Hg2Cd2Se3Te (space group Pm); AM05; theoretical E_g: 0.00 eV
SnGe3S8 (space group P1); rev-vdW-DF2; hole conductivity effective mass (directional harmonic mean): 1.119 mₑ; energy of mixing ΔE_mix (reference states: SnS2 and GeS2, both in space group P21): -5.416 meV/atom
Zr3MoN4 (space group Pmm2); PET-OMat-S (machine-learned potential) (remark: without LO-TO splitting); highest-frequency Γ mode without LO–TO splitting: 630 cm⁻¹
Al3BSb2As2 (space group Amm2); DFT-LDA; maximum phonon frequency at Γ (simulation cell): 550.6 cm⁻¹; energy of mixing ΔE_mix (reference states: Al3BSb4 and Al3BAs4, both in space group Amm2): 39.67 meV/atom
AuAs (space group I4/mmm), cell parameters taken from AuSb; r2SCAN meta-GGA; electronic DOS in a window of about ±0.2 eV centered on the Fermi energy: 0.380 states/eV per atom; mean magnitude of the group velocity on the Fermi surface: 9.184 10⁵ m/s; isotropically averaged Drude plasma energy: 6.651 eV; ab-plane unscreened plasma frequency: 8.037 eV; ħω_p,c: 1.879 eV; mean ρ_0 × λ over crystal directions: 11.96 10⁻¹⁶ Ω m²
Y6C3Se2S (space group C2/m), at 1.5 GPa; GGA-PBEsol; lowest q = 0 optical phonon frequency ν_opt (minus sign if imaginary): 127.1 cm⁻¹
TaNb2S2Se4 (space group P3m1); r2SCAN+rVV10; lowest q = 0 optical phonon frequency ν_opt (minus sign if imaginary): 21.39 cm⁻¹
CaPdAl6 (space group P4/mmm), -1.6% biaxial strain in the (001) plane; r2SCAN meta-GGA (remark: doubtful); E(ε) − E(0): 2.766 meV/atom
WCuAl2 (space group P4/mmm); GGA-PBEsol; B_0: 170 GPa
NiSn (space group Cmcm); GGA-PBEsol; calculated density: 9.244 g cm⁻³; avg. NN distance r_NN: 2.570 Å; cell length a: 3.374 Å; b lattice parameter: 9.507 Å; unit cell dimension c: 3.974 Å; mean distance between the nickel site and the 9 closest atoms: 2.638 Å
BaZn2Al (space group R-3m); HSE06 hybrid DFT (remark: without LO-TO splitting); highest-frequency Γ mode without LO–TO splitting: 262 cm⁻¹
ScRh2NiB (space group P4/mmm), +3% biaxial strain in the (110) plane; GGA-PBEsol; electronic DOS in a window of about ±0.2 eV centered on the Fermi energy: 0.068 states/eV per atom; E(ε) − E(0): 24.05 meV/atom; mean biaxial stress (tension positive): 9.718 GPa
Sr2CaSbCl3 (space group P4/mmm); GGA-PBEsol; heat of formation: -1.94 eV atom⁻¹
carbon tetrachloride (space group I-42m); r2SCAN+D3(BJ); heat of formation: -0.31 eV atom⁻¹
Mg7Ga (space group Fm-3m); GGA-PBEsol; electronic DOS in a window of about ±0.2 eV centered on the Fermi energy: 0.430 states/eV per atom; G_H: 20.68 GPa; E_VRH: 52.79 GPa; C11: 56.27 GPa; C12: 30.79 GPa; C44: 28.62 GPa
HfPdGe (space group P6_3mc); HSE06 hybrid DFT (remark: doubtful: it includes the strain energy of another functional's geometry); heat of formation: -0.90 eV atom⁻¹
Ta2Co (space group I4/mcm), ε_biax = +2% in the (110) plane, all other strains zero; r2SCAN+SOC; E(ε) − E(0): 18.98 meV/atom; mean biaxial stress (tension positive): 9.364 GPa
rhombohedral bismuth selenide (space group R-3m); DFT-LDA (remark: without LO-TO splitting); highest-frequency Γ mode without LO–TO splitting: 178 cm⁻¹ [experimental value: highest zone-centre phonon 178 cm⁻¹ (at 4 K, by Raman scattering, on a single crystal)]
Be5CdTe6 (space group P31m); optPBE-vdW; atomic volume: 25.0 Å³ per atom
CoGa2 (space group P4/mmm), -2% biaxial strain in the (110) plane; r2SCAN meta-GGA; atomic volume: 14.3 Å³ per atom
Ag3CuS2 (space group R-3m); r2SCAN meta-GGA; hole conductivity effective mass (directional harmonic mean): 0.548 mₑ; C11: 64.73 GPa; C12: 64.75 GPa; C13: 43.84 GPa; C33: 50.05 GPa
barium cyanamide (space group C2/m); GGA-PBEsol; atomic volume: 19.9 Å³ per atom
InAlO3 (space group Cmc2_1); HSE06+D3(BJ); atomic volume: 11.9 Å³ per atom
Sr2FeH6 (space group Fm-3m); r2SCAN meta-GGA; theoretical E_g (direct): 1.883 eV
Au2AgZn4 (space group R-3m); PET-MAD-S 1.6 (machine-learned potential); C44: 14.28 GPa; VRH Poisson's ratio: 0.399; longitudinal acoustic velocity (polycrystalline average): 3.247 km s⁻¹; shear sound speed (polycrystalline): 1.334 km s⁻¹; Θ_D (elastic): 175.7 K
rock-salt SrO (space group Fm-3m); RS-DDH; theoretical E_g: 5.55 eV [experimental value: band gap 5.7 eV]
RbScF2Br2 (space group P4/mmm); GGA-PBEsol; ⟨ε_∞⟩: 3.075; long-wavelength index of refraction (isotropic average): 1.754; optical anisotropy Δn (n_e − n_o): 0.213
NbWIr6 (space group P-6m2); GGA-PBEsol; B_0: 366 GPa
3R-ScCuO2; PBEsol+U; lowest q = 0 optical phonon frequency ν_opt (minus sign if imaginary): 129.5 cm⁻¹
Ta3Nb (space group Fm-3m); HSE06 hybrid DFT; electronic DOS in a window of about ±0.2 eV centered on the Fermi energy: 1.148 states/eV per atom; mean magnitude of the group velocity on the Fermi surface: 6.580 10⁵ m/s
Mg3SnSe4 (space group I-42m); DFT-LDA; hole conductivity effective mass (directional harmonic mean): 0.716 mₑ
AuCoSe2 (space group P6_3/mmc); PBEsol+DMFT; largest long-lived d-shell local moment in the paramagnetic state: 0.066 μ_B; maximum equal-time d-shell moment: 1.299 μ_B; mass enhancement factor: 1.168